crystal	space group	case	method	remark	mean atomic volume [Å³/atom]	experimental value
tetragonal FeBa2HgO4	P4/mmm	-	MACE-MPA-0 (machine-learned potential)	doubtful: it relaxed to a cell whose proportions differ from the given one's by over 8%	20.9	-
tetragonal GaInN2	P-4m2	(001) biaxial strain, ε = +0.5%	LDA	-	13.2	-
rhombohedral Cd2F3Cl	R3m	under 2 GPa pressure	MACE-MPA-0 (machine-learned potential)	-	16.1	-
orthorhombic B3N2P	Imm2	[100] axis strained uniaxially by -1.6%	GFN1-xTB (tight binding)	-	7.7	-
rhombohedral AlInAsSb	R3m	-	PET-OMat-S (machine-learned potential)	-	23.9	-
rhombohedral Ga3In2P5	R3m	-	GFN1-xTB (tight binding)	-	23.7	-
trigonal Zn3CdS3Se	P3m1	-	optB88-vdW	-	22.6	-
monoclinic Pb2Si2CGe3	Pm	-	PBEsol	-	22.6	-
tetragonal ZnMgI4	I41/amd	-	PBE	-	35.0	-
HfSiO4	R-3m	-	LAK	-	9.4	HfSiO4 (I41/amd): volume 10.73 Å³/atom (diffraction)
PdPb2	I4/mcm	-	WC	-	23.5	volume 22.95 Å³/atom (diffraction)
cubic Co7Hf4Ge6	Im-3m	(110) biaxial strain, ε = -2.4%	PET-OMat-S (machine-learned potential)	-	13.7	-